Within PET-OMat-S (machine-learned potential), Ruddlesden–Popper Li$_2$Nb$_2$O$_7$Sr (I4/mmm, No. 139) (biaxial ε$_∥$ = -1%, (001) plane) is found to have a volume of 12 Å³ per atom. In experiments on unstrained Li2Nb2O7Sr (I4/mmm), the volume is 11.76 Å³/atom (diffraction).
ordered Mg$_{0.5}$Zn$_{0.5}$S$_{0.5}$Se$_{0.5}$ (P3m1, No. 156) (+1.6% axial strain along [0001] at fixed cross-section) was studied in GLLB-SC, where its calculated band gap equals 3.3 eV.
Within GGA-PBEsol, ordered AlP$_{0.75}$As$_{0.25}$ (R3m, No. 160) (under uniaxial strain of +0.5% in the [11-20] direction) is found to have a hole mass (harmonic mean over directions) of 0.394 m_e, an energy relative to the unstrained cell of 0.182 meV/atom and a uniaxial stress, positive in tension of 0.585 GPa.
MoSeTe (P-6m2, No. 187) (+3.6% [11-20]/[1-100] shear strain) was studied in optB88-vdW, where its calculated band gap equals 0.2 eV.
antimony telluride (R-3m, No. 166) (under uniaxial strain of -1.5% in the [11-20] direction) was studied in PBE+D3(BJ), where its volume equals 31 Å³ per atom. In experiments on unstrained Sb2Te3 (R-3m), the volume is 31.24 Å³/atom (diffraction).
Within r²SCAN0, AgC$_2$Li$_3$O$_6$ (C2/m, No. 12) (P = 12 GPa) is found to have a calculated smallest direct gap of 5.250 eV.
CdCl$_2$Cs$_2$F$_2$ (P4/mmm, No. 123) was studied in LDA, where its electron effective mass equals 0.43 electron masses.
Within LDA, niobium titanium silicide (NbTiSi$_2$) (Cmmm, No. 65) is found to have a volume of 15 Å³ per atom.